Computed values

stillwellite-type BNdO₅Si (P3₁, trigonal) by HSE06 → V/N 11.1 Å3/atom
rhombohedral CaGa₁₀O₁₆(101̄1) surface (R3m, rhombohedral) by r²SCAN → surface formation energy 1.09 J m⁻²
cubic BiNdPd (F4̄3m, cubic) by r²SCAN → shear modulus μ 40 GPa, modulus of elasticity in tension 102 GPa
monoclinic Cu₂Se₅Sr₂Zr (C2/m, monoclinic) by HSE06 → calculated direct band gap 0.98 eV, density 5.53 g/cc, formation energy with respect to competing phases 10 meV/atom
B3 BeTe by PBEsol-1/2 → Eg^dir − Eg (PBEsol-1/2) 1.33 eV
orthorhombic AuLiS (Fddd, orthorhombic) by r2SCAN+rVV10 → formation enthalpy -0.79 eV/atom
CuMg2AlSe4 (I-42m) by Boltzmann equation in r2SCAN+rVV10 → ratio of coherence conductivity κc to total lattice thermal conductivity κL at 300 K (BTE with the r2SCAN functional) 2.15 %, anisotropy factor κ_lat(max)/κ_lat(min) at T = 300 K from the BTE with the r2SCAN meta-GGA 1.03, smallest eigenvalue of the κL tensor at 300 K (r2SCAN-BTE) 5.82 W/m-K, ⟨Γ/ω⟩ (phonon BTE, r2SCAN, 300 K) 1.53 %, r²SCAN+rVV10 κl,avg at T = 300 K 5.9 W/m-K
monoclinic AgLi₅ (C2/m, monoclinic) by PBEsol → formation enthalpy -0.09 eV/atom
G-phase Co₁₆Ge₇Hf₆ by r²SCAN → formation enthalpy -0.39 eV/atom
VFe (Pm-3m) by r²SCAN → magnetization M 0.41 μB/atom [experimental value: saturation moment per atom 0.49 μB (CuZn type, 0 K, ordered state)]
Sc8N5 (R-3m) by r2SCAN with the coupling to phonons → Sommerfeld constant from r2SCAN with any spin-orbit coupling correction included 20.00 mJ/(mol K²)
orthorhombic CuK₂NbS₄ (Fddd, orthorhombic) by an optimally tuned hybrid with spin-orbit coupling → calculated VBM–CBM gap 3.66 eV
tetragonal ScTl (P4/mmm, tetragonal) by r²SCAN (remark: the magnetic order is undecided) → largest local moment 0.42 Bohr magnetons, magnetic polarization J 0.00 T, magnitude of the spin polarization at the Fermi level 0.00 %, FM stabilisation energy against the most favourable competing order -4 meV per magnetic atom
tetragonal AgF₈LaSr₂ (I4/mmm, tetragonal) by r²SCAN → magnetization M 0.00 μB/atom
orthorhombic NbPV(210) surface (Pnma, orthorhombic) by r²SCAN → surface formation energy 1.95 J m⁻²
CdTe (R3m) by HSE06 → formation enthalpy -0.59 eV/atom [experimental value: CdTe (sphalerite, F-43m): formation enthalpy -24.3 kcal/mol, or -0.527 eV/atom]
rhombohedral BiSc₃Te₂(011̄5) surface (R3̄m, rhombohedral) by r²SCAN → E_vac − EF 2.94 eV
monoclinic Cd₂HgTe₃ (Cc, monoclinic) by r2SCAN+rVV10 → calculated direct band gap 0.61 eV
orthorhombic Nb₃S₆Se₂W (Imm2, orthorhombic) by r2SCAN, for the best-conducting or the mean polarisation → lowest plasmon resonance energy (max-conductivity or avg. polarization) 0.97 eV
monoclinic Ga₂Ge₂O₇ (P2₁/c, monoclinic) by HSE06 with spin-orbit coupling where it matters, over all directions → CBM effective mass 0.33 m₀
rhombohedral C₃Ta₂Zr₂ (R3̄m, rhombohedral) by r²SCAN → V/N 13.4 Å3/atom
monoclinic Bi₂BrS₄Sc (C2/m, monoclinic) by r2SCAN+rVV10 → density 5.82 g/cc, formation energy with respect to competing phases 1 meV/atom, E_coh 3.97 eV/atom
tetragonal Ca₂N₂Zn (I4/mmm, tetragonal) by r²SCAN → V/N 15.9 Å3/atom [experimental value: volume 16.26 Å³/atom (diffraction)]
cubic Al₃Zn(311) surface (Pm3̄m, cubic) by r²SCAN → surface formation energy 1.02 J m⁻²